According to PW91, a (11-20) slab of Ge3Si2C3 (P3m1) (film 4.9 angstroms in thickness) has a density of electronic states g(E) within roughly 0.2 eV on either side of the Fermi level of 0.261 states/eV per atom.
According to DFT (PBEsol), wurtzite InAs (P63mc) has a mean atomic volume of 28 Å^3/atom. In experiments on InAs (F-43m), the volume is 27.79 Å³/atom (diffraction).
According to DFT (PBEsol), a neutral Se vacancy (site 2 of 2) in Pb4Se3Te (R-3m) (32-atom cell) (remark: doubtful) has a net magnetic moment of the simulation cell (spin only) of 0.208 Bohr magnetons and a maximum site-projected spin moment of 0.013 Bohr magnetons.
According to DFT-LDA, Ti3CoPt2GeSi2 (Amm2) (remark: doubtful: the average over energy may be far from the value at the Fermi level itself, and can even change the other way) has a density of electronic states g(E) within roughly 0.4 eV on either side of the Fermi level of 0.739 states/eV per atom.
At the SCAN level, Ga2AlBN2P2 (Pm) (remark: doubtful: it includes the strain energy of another functional's geometry) shows an E_mix (ref. GaAlNP and GaBNP, both Pmn21) of 66.17 meV per atom.
According to DFT (PBE), a (110) slab of chalcopyrite CuInS2 (film 3.9 angstroms in thickness) has an electron affinity χ of 4.0 eV. As measured, CuInS2 (chalcopyrite, I-42d) has an electron affinity of 4.04 eV.
According to HSE06@PBE, neutral S on the Se site (site 1 of 3) in ordered MoS0.5Se1.5 (P3m1) (simulation box of 24 atoms) has a theoretical widest DOS gap near the Fermi level EF of 1.172 eV and a theoretical highest occupied to lowest unoccupied eigenvalue gap of 1.172 eV.
At the SevenNet-l3i5 (machine-learned potential) level, a (11-20) slab of Cs2PtCl3I3 (R3m) (film 16.1 angstroms in thickness) shows a surface energy γ of 0.0 J/m2.